Computed values

| formula | symmetry | case | method | remark | result | experimental value |
|---|---|---|---|---|---|---|
| monoclinic La$_3$AuAl$_3$ | #12 | neutral V$_{\mathrm{La}}$ (next to 5 Al, 4 Au and 2 La), 42 atoms/cell | v2-sregTM | - | density of states within about 0.4 eV of the Fermi energy 0.697 states/eV per atom | - |
| orthorhombic ordered Sn$_{0.625}$Ge$_{0.375}$O | #25 | sheet, 2L | HSE06 hybrid DFT | - | calculated E$_g$^dir 1.031 eV | - |
| SrAl2TiO6 | C2/c | (100) surface, 7.8 Å film | DFT (PBEsol) | - | ionisation energy 6.9 eV | - |
| ZrVSe4 | P21 | (001) surface, 13.1 Å film | HSE06 hybrid DFT | doubtful: it includes the strain energy of another functional's geometry | γ$_{surf}$ 0.9 J/m^2 | - |
| Al6As5P | Cm | - | DFT (PBEsol) | - | directional harmonic mean hole mass ⟨1/m$_h$*⟩⁻¹ 0.251 m₀; G$_{VRH}$ 40.40 GPa; Hill Young's modulus E$_H$ 102.7 GPa; highest zone-center phonon frequency of the computed cell 406.0 cm-1; formation energy referenced to the F$\bar{4}$3m phases of AlAs and AlP 2.542 meV atom⁻¹; polycrystalline Poisson's ratio ν (Hill average) 0.271 | - |
| LaFI2 | - | Bi substituting for La in a sheet, 1 in 9 | r2SCAN meta-GGA | - | ionisation energy 6.8 eV | - |
| β′-MoO3 | P21/c | Re substituting for Mo (site 2 of 2), 1 in 8 | HSE06 hybrid DFT | doubtful: the cell isn't fully relaxed | calculated largest eigenvalue gap in the neighborhood of the Fermi level 0.372 eV; calculated E$_{gap}$ (HOMO-LUMO) 0.000 eV | undoped MoO3 (orthorhombic, Pnma): band gap = 3.03 eV (powder, UV-vis diffuse reflectance) |
| SrRh$_2$Zn | - | (11-20) film, roughly 11 angstroms thick, using the ordered phase's crystallographic axes, outermost rhodium atoms replaced by iridium | HSE06 hybrid DFT | - | calculated band gap E$_g$ 0.0 eV | - |
| rhombohedral CrSb$_3$S$_8$ | #166 | sheet, 2L | r2SCAN meta-GGA | - | net spin moment 0.1 Bohr magnetons per atom | - |
| cubic ScPt$_2$In | #225 | - | r2SCAN meta-GGA | - | density of states within about 0.2 eV of the Fermi energy 0.425 states/eV per atom; average band velocity magnitude at E$_F$ 8.017 10⁵ m/s | - |
| NiBi4 | P4/nbm | - | DFT-LDA | - | density of states within about 0.2 eV of the Fermi energy 0.489 states/eV per atom | - |
| Sr3Ca2Sb3 | P63/mcm | Ba substituting for Ca, 1 in 8 | PET-OMat-S (machine-learned potential) | - | substitutional energy 0.2 eV | - |